Computed values

Experiment gives BaGe5 (Imma) a volume of 23.24 Å³/atom (293 K, diffraction). orthorhombic BaGe5 in Imma, no. 74 was studied in DFT (r2SCAN), where its volume per atom equals 24 Å^3/atom.
In the lab, Na2TeO4 (orthorhombic, Pbcn) shows a density of 4.28 g/cm³ (measured density). Na2TeO4 in Cmmm was studied in DFT (r2SCAN), where its calculated density equals 3.90 g cm⁻³, its energy relative to competing phases equals 47 meV atom⁻¹ and its cohesive energy equals 3.77 eV/atom.
Within r2SCAN+rVV10, hexagonal In3NbS2 in P-6m2, no. 187 is found to have a solar absorptivity of a planar surface of 29 %, a Q_LSP (−ε′/ε″) at 633 nm of 0.46, a power reflection coefficient at 633 nm of 72 %, a T_vis (daylight, 10 nm thick film) of 29 %, a polarization contrast in reflectance at 633 nm of 19 points and an ωp,mid/ωp,max (principal values) of 1.
rhombohedral NaYS2 in R-3m, no. 166 was studied in r2SCAN+rVV10, where its net magnetization equals 0.0 Bohr magnetons per atom.
Experimentally, SbF3 (Ama2) has a volume of 16.76 Å³/atom (diffraction). Within HSE06+D3, monoclinic SbF3 in C2/c, no. 15 is found to have a volume per atom of 18 Å^3/atom.
monoclinic BeSnF4 in C2, no. 5 was studied in r2SCAN, static, by perturbation theory, where its static Kurtz–Perry coefficient dKP equals 0.61 pm/V and its static second-harmonic d coefficient for like polarizations in the most favorable direction equals 1.02 pm/V.
Within DFT (r2SCAN), cubic TcH2 in Fm-3m, no. 225 is found to have a calculated density of 8.24 g cm⁻³, a cohesive energy of 3.48 eV/atom and an electronic DOS g(EF) of 0.443 per eV per atom.
2H-CuAlO2 (temperature: 300) was studied in DFT (r2SCAN), where its cutoff MFP giving half of the total lattice thermal conductivity at 300 K by the BTE with the r2SCAN meta-GGA equals 79.5 nm.
rhombohedral TlScO2 in R-3m, no. 166 was studied in DFT (r2SCAN), where its volume per atom equals 15 Å^3/atom.
Within DFT (PBEsol), Na3HgTl in R3m is found to have an electron-phonon resistivity at 300 K along the direction of highest conductivity of 28.28 μΩ-cm, a ρ_max/ρ_min over crystal directions of 2.32, an electron-phonon resistivity at 77 K in the Ziman approximation of 8.44 μΩ-cm, a temperature coefficient of the phonon-limited resistivity at 300 K of 0.34 % per K, a Drude transport lifetime τtr at T = 300 K of 7.2 fs and a DFT-PBEsol intraband plasma frequency of 4.40 eV.
rhombohedral Mn3GeSeS3 in R3m, no. 160 was studied in r2SCAN+rVV10, where its average electron effective mass equals 0.44 m0.
monoclinic Na2LiI5 in C2/m, no. 12 was studied in r2SCAN+rVV10, where its calculated density equals 4.15 g cm⁻³, its energy relative to competing phases equals 34 meV atom⁻¹ and its cohesive energy equals 2.44 eV/atom.
cubic K2LiB3F12 in P2_13, no. 198 was studied in a learned potential, on a structure that the potential relaxed and DFT didn't, where its mean atomic volume of the structure optimised with a machine-learned potential and not with DFT equals 15.00 Å^3/atom, its MLIP formation energy (MLIP-relaxed structure, no DFT relaxation) equals -3.219 eV/atom and its MLP-predicted formation energy with respect to competing phases for a structure relaxed by the MLP only, without DFT equals 43 meV atom⁻¹.
tetragonal Bi2SnTe2 in I4/mmm, no. 139 was studied in DFT (r2SCAN), where its formation energy per atom equals -0.1 eV/atom.
Within HSE06, on the structure from r2SCAN, of the electrons alone, at long wavelengths, monoclinic CsC2O2 in C2/m, no. 12 is found to have a birefringence at the HSE06 level of 0.281 and a HSE06 refractive index of 1.617.
tetragonal BaTa2O6 in P4/mmm, no. 123 was studied in DFT (r2SCAN), where its formation energy per atom equals -3.2 eV/atom.
Hg3V2O8 in P21/c was studied in DFT (r2SCAN), where its formation energy per atom equals -1.6 eV/atom.
Within PBEsol, for the best-conducting or the mean polarisation, Li7Hg in Pm-3 (wavelength: 555, thickness: 10) is found to have an energy ħω_pl of the lowest plasma resonance (highest-conductivity or mean polarisation) of 6.80 eV.
orthorhombic ordered Rb0.5Li0.5CuCl2 in I222, no. 23 was studied in r2SCAN+rVV10, where its calculated density equals 3.10 g cm⁻³, its energy relative to competing phases equals 41 meV atom⁻¹ and its cohesive energy equals 3.39 eV/atom.
BiGeSbO6 in P312 was studied in DFT (r2SCAN), where its ε_static (polaron model input) equals 24.6.
Within Boltzmann equation in PET-MAD, on a structure that the potential relaxed and DFT didn't, trigonal BaSb2O6 in P-31m, no. 162 (temperature: 300) is found to have an average κL at 300 K (MLIP, BTE) of 7.74 W/(m K), a phonon thermal conductivity in the direction of highest conductivity at 300 K from Boltzmann transport calculations with an ML potential of 9.62 W/(m K), a κL along the lowest-κ direction at 300 K (MLIP, BTE) of 3.99 W/(m K), a κL,max/κL,min at 300 K (MLIP, BTE) of 2.41, an orientation-averaged phonon thermal conductivity at 300 K excluding phonon-isotope scattering (BTE with MLIP force constants) of 7.79 W/(m K) and a phonon ⟨Γ/ω⟩ at 300 K (MLIP, BTE) of 1.0 %.
Within DFT (r2SCAN), orthorhombic Cu2Ge4SiSe7 in Imm2, no. 44 is found to have a formation energy per atom of -0.2 eV/atom.
Within a learned potential, on a structure that the potential relaxed and DFT didn't, hexagonal Nb2GeB2 in P-6m2, no. 187 is found to have a mean atomic volume of the structure optimised with a machine-learned potential and not with DFT of 12.22 Å^3/atom, a MLIP formation energy (MLIP-relaxed structure, no DFT relaxation) of -0.685 eV/atom and a MLP-predicted formation energy with respect to competing phases for a structure relaxed by the MLP only, without DFT of 20 meV atom⁻¹.
Experimentally, WO3 (P21/c) has a band gap of 2.7 eV. hexagonal WO3 in P6_3, no. 173 was studied in hybrid DFT (HSE06), where its calculated band gap Eg equals 3.6 eV.
trigonal HfZrN2S in P3m1, no. 156 was studied in evGW0 from PBE, where its evGW0 direct band gap equals 2.79 eV.
orthorhombic Ca2SnO4 in Pbam, no. 55 (gap: HSE06, wavelength: 589, thickness: 500) was studied in r2SCAN with independent particles and HSE06's gap, where absorption reaches 1 per μm (remark: by direct transitions alone, 0.18 eV above the indirect gap), where its optical absorption edge taken at α = 1 μm⁻¹ equals 4.68 eV.
orthorhombic Na2Pd3Ge5 in Ibam, no. 72 was studied in DFT (r2SCAN), where its net magnetization equals 0.0 Bohr magnetons per atom.
La2CI in R-3m was studied in DFT (r2SCAN), where its volume per atom equals 27 Å^3/atom.
Within r2SCAN+rVV10, tetragonal CsPdPSe4 in I4/mcm, no. 140 is found to have a net magnetization of 0.0 Bohr magnetons per atom.
Within r2SCAN+D4, at 0 K, by one route, tetragonal WSCl4 in I4, no. 79 is found to have a Psp of 56.7 μC cm⁻².
Measurements on HgS (F-43m) find a density of 7.73 g/cm³ (β (black), powder) and a cohesive energy of 95 kcal/mol (four-coordinate structure). Within DFT (r2SCAN), β-HgS in F-43m, no. 216 is found to have a calculated density of 7.43 g cm⁻³, an energy relative to competing phases of 32 meV atom⁻¹, a cohesive energy of 1.90 eV/atom and an electronic DOS g(EF) of 0.00 per eV per atom.
trigonal ordered Mg0.5Cd0.5O2H2 in P-3m1, no. 164 was studied in r2SCAN+rVV10, where its average electron effective mass equals 0.42 m0.